TaRuCoAl (P4mm), Au substituting for Ru, 1 in 8 | PBE | density of states within about 0.4 eV of the Fermi level 0.658 states/eV per atom
ordered CdS0.6Se0.4 (R3m), (11-20)-oriented surface, 6.4 Å film | PBE | mean distance to the nearest neighbour 2.539 Å | distance between the film's outermost nuclei 4.763 Å | shortest distance between two atoms 2.487 Å
MoSe2, 2D form | HSE06 | theoretical band gap 1.91 eV
MoTe2, 2D form | PBEsol | electron affinity 3.73 eV
Fe2CoPd (P4/mmm), (110)-oriented surface, 3.8 Å film | revPBE (remark: doubtful: it includes the strain energy of another functional's geometry) | surface energy 1.95 J/m2
cerussite (PbCO3) (Pnma), (001) surface, 8.6 Å film | HSE06@PBE | theoretical band gap 4.95 eV; vs experiment: bulk PbCO3 (Pnma): band gap = 4.4 eV
NiZnSn2 (P-3m1), (10-10)-oriented surface, 7.2 Å film | PBEsol | density of states within about 0.2 eV of the Fermi level 0.650 states/eV per atom
B2 ScCu (Pm-3m) | PBEsol | volume 16.5 Å³/atom; vs experiment: volume = 17.26 Å³/atom (diffraction)
ordered Ge0.5Si2Sn0.5C2 (P3m1), B on the C site (site 1 of 4), 1 in 12 | GFN1-xTB (tight binding) | density of states within about 0.4 eV of the Fermi level 0.050 states/eV per atom
Na2MgMn3O8 (R-3m) | HSE03 | net magnetic moment 0.64 μB/atom
BiSb3Te6 (Cm) | r²SCAN | density of states within about 0.4 eV of the Fermi level 0.128 states/eV per atom
KNaSe (Pnma), (001)-oriented surface, 8.8 Å film | HSE06@PBE | electron affinity 1.41 eV
Ge2SbAuTe5 (P3m1) | LDA (remark: doubtful: it includes the strain energy of another functional's geometry) | formation energy -0.03 eV/atom
L10 NiFe | LDA | volume 10.3 Å³/atom; vs experiment: volume = 11.49 Å³/atom (diffraction)
In2GaAlP3Sb (Pmm2) | PET-OMat-S (machine-learned potential) | energy of mixing from Ga3AlP3Sb and In3AlP3Sb in the Pmm2 structure 4.137 meV/atom
Hf2ZrCN2 (I4/mmm), (001)-oriented surface, 20.8 Å film | PBE | mean distance to the nearest neighbour 2.261 Å | distance between the film's outermost nuclei 18.57 Å | shortest distance between two atoms 2.166 Å
HfO2 (P42/nmc), (101)-oriented surface, 11.7 Å film | rSCAN (remark: doubtful: it includes the strain energy of another functional's geometry) | surface energy 1.32 J/m2
In2PN (P-4m2) | PBE | volume 20.8 Å³/atom
4H-CdI2, 2D form, 2 layers | r2SCAN+D4 | electron affinity 3.83 eV
rhombohedral BiAlO3 (R3c), (11-20)-oriented surface, 5.4 Å film | HSE06@PBE | electron affinity 1.88 eV
Ti3NbCN3 (Cm), (010) surface, 7.5 Å film | PBEsol | density of states within about 0.2 eV of the Fermi level 0.476 states/eV per atom
ScGaN2 (P3m1), (11-20) surface, 6.8 Å film | LDA (remark: doubtful: it includes the strain energy of another functional's geometry) | surface energy 1.58 J/m2
Ga2CO (P3m1), neutral Ga vacancy (next to 3 C and 1 O), 36-atom cell, from the pure elements | PBE (remark: doubtful: it includes the strain energy of another functional's geometry) | formation energy 4.53 eV
BN (P-6m2) | LDA | formation energy -1.55 eV/atom; vs experiment: BN (phase not stated): formation enthalpy = -59.97 kcal/mol (298 K, crystalline, fluorine bomb calorimetry)